First-principles data

We ran PBE+D3(BJ) on Li2C3 (space group C2/m) and found that its average distance from the C site to its 2 nearest neighbors is 1.429 Å.

We ran PBE on HfO2 (space group P42/nmc) and found that its calculated min. direct gap is 4.756 eV. Measurements on HfO2 (monoclinic, P21/c) find a smallest direct gap of 5.61 eV (powder, 300 K, diffuse reflectance).

When D022 TaAl3 (space group I4/mmm) (-1% uniaxial strain along [110]) is calculated with PBEsol, the mean transverse strain ε_trans is 0.137 %.

We ran PET-OMAD-S (machine-learned potential) on Cd3S2Se (space group P3m1, no. 156) and found that its mean atomic volume is 25.8 Å3/atom.

When MgCdTe2 (space group P-4m2) is calculated with PBE0@PBE, the calculated electronic band gap is 2.94 eV.

We ran LDA on Pt2NiZn (space group C2/m) (on the lattice of Pt2NiCd) and found that its calculated electronic band gap is 0.00 eV.

We ran PBE on In3Ga2AlN6 (space group Cm) (-0.5% uniaxial strain along [001]) and found that its directionally averaged hole effective mass (harmonic mean) is 0.285 m₀.

When LiPb2O6I (space group Fm-3m, no. 225) is calculated with PBE, the mean atomic volume is 13.2 Å3/atom.

We ran LDA on rock salt YN and found that its mean atomic volume is 14.0 Å3/atom. Experiment gives it a volume of 14.50 Å³/atom (diffraction).

When ZrSiC2 (space group P63mc, no. 186) is calculated with PBE, the me* is 0.49 m₀.

When Sr4Bi3 (space group I-43d, no. 220) (+1.2% shear, axes [110] and [001]) is calculated with PBE+D4 (remark: doubtful), the DOS within ~0.4 eV of EF is 0.549 states/eV per atom.

When a 2D form of NaInI4 is calculated with RPBE, the ionisation energy is 6.42 eV.

We ran r2SCAN on Ga4NPAs2 (space group R3m, no. 160) and found that its formation enthalpy is -0.28 eV atom⁻¹.

When cristobalite-type BAsO4 (space group I-4) is calculated with PBEsol, the lowest Γ-point phonon frequency excluding acoustic modes (imaginary reported as negative) is 203.3 cm⁻¹.

When Ti2Pt2GeSi (space group P-4m2) (-0.75% biaxial strain in the (001) plane) is calculated with PBEsol (remark: without LO-TO splitting), the highest optical phonon frequency at Γ is 338 cm⁻¹.

When tetragonal WB (uniaxially strained by -2% along [110]) is calculated with PBEsol (remark: doubtful: the average over energy may be far from the value at the Fermi level itself, and can even change the other way), the DOS within ~0.2 eV of EF is 0.299 states/eV per atom.